formula; space group; case; functional; result; experiment
C2Mn3Zn; P6_3/mmc; FM; PBEsol; "speed of sound (shear waves, polycrystal) 3.778 km/s; Θ_D (elastic) 583.3 K"; -
FNa3S; Pm-3m; -; HSE06; volume per atom 17.1 Å^3/atom; -
Ga3In5SSe7; P3m1; under biaxial strain of +0.8% in the (0001) plane; GW (G₀W₀@PBEsol); calculated minimum direct band gap 1.118 eV; -
LaMn7O12; Im-3; at 2 GPa; r²SCAN; magnetization M 1.40 Bohr magnetons per atom; LaMn7O12 (C2/m): net moment 0.2 μB/atom (a remanent moment, at a low temperature, by magnetisation measurements, on a polycrystal)
Ga6InN7; R3m; -; r²SCAN; conduction-band effective mass 0.15 mₑ; -
C8H7Cl4N2O2; P2_1/m; at 4.5 GPa; r²SCAN+D3(BJ); volume per atom 10.0 Å^3/atom; C8H7Cl4N2O2 (P21/m) at ambient pressure: volume 11.99 Å³/atom (100 K, diffraction)
AgAu4In6Sr2Y4Zn; Imm2; -; HISS; density of states within about 0.4 eV of the Fermi energy 0.291 states/eV per atom; -
NbSnTe4; C2/m; -; r²SCAN+D3(BJ); ΔH_f -0.30 eV/atom; -
MgZr3C; Pm-3m; -; r²SCAN; volume per atom 19.4 Å^3/atom; -
Be2GeSiAs4; Ama2; -; r²SCAN; "directionally averaged hole effective mass (harmonic mean) 0.225 mₑ; energy relative to the ordered I-4 structure 35.75 meV per atom"; -
Co3Pt2; P-3m1; -; PBEsol; volume per atom 12.7 Å^3/atom; -
CHf2N4; P-3m1; under biaxial strain of +1% in the (0001) plane; HSE06+BSE; "binding energy E_bind of the lowest momentum-direct exciton 0.348 eV; refractive index at 589 nm including excitonic effects 2.547"; -
β-SSn; -; -; HSE06; "calculated minimum direct band gap 1.229 eV; directionally averaged hole effective mass (harmonic mean) 0.136 mₑ"; "SSn (orthorhombic puckered-layer (Pmcn), Pnma): smallest direct gap 1.28 eV (300 K, polarized reflection/transmission); SSn (orthorhombic, Pnma): hole mass 0.95 m_e (density-of-states)"
NbTa2W8; C2/m; -; PBEsol; "density of states within about 0.4 eV of the Fermi energy 0.422 states/eV per atom; G_VRH 128.3 GPa; Hill-averaged Young's modulus 335.2 GPa; Voigt-Reuss-Hill Poisson ratio ν_VRH 0.306; longitudinal wave speed c_L in a polycrystal 5.046 km/s; speed of sound (shear waves, polycrystal) 2.667 km/s"; -
CoIrMnPb; F-43m; -; r²SCAN; Θ_D (elastic) 260.4 K; -
PbRb2Se2; Ibam; -; r²SCAN; ΔH_f -1.03 eV/atom; -
Se4TiZr; P2/m; under uniaxial strain of -2% in the [010] direction; r²SCAN+D3(BJ); "density of states within about 0.2 eV of the Fermi energy 0.106 states/eV per atom; strain-induced change in total energy 3.406 meV per atom; uniaxial stress σ (positive in tension) -2.263 GPa"; -
FeS6Sc3; R-3; ↑↓↑↓ spin stacking of (0001) planes; HSE06; magnetization M 0.10 Bohr magnetons per atom; -
CoNiCu4Al4; Cm; at 3 GPa; r²SCAN; density of states within about 0.2 eV of the Fermi energy 0.502 states/eV per atom; -
CClN; Pmmn; at 1.5 GPa; r²SCAN+D3(BJ); volume per atom 17.4 Å^3/atom; CClN (Pmmn) at ambient pressure: volume 21.63 Å³/atom (diffraction)
Au5Ni4Pd; Cmmm; -; r²SCAN; ΔH_f 0.08 eV/atom; -
As3Ga2In3Sb2; Imm2; -; MACE-MPA-0 (machine-learned potential); bulk elastic modulus 48 GPa; -
CrKO8S2; P-3; -; WC; "maximum local spin moment 2.657 μ_B; E_MCA (positive: easy axis, negative: easy plane) 0.001 meV per atom; MCA energy density (+ easy axis, − easy plane) 0.012 MJ/m³; m_L (most magnetic element) -0.044 μ_B"; -
C10H4Cl2N4Te4; P2_1/c; -; B3PW91; calculated E_g 2.02 eV; -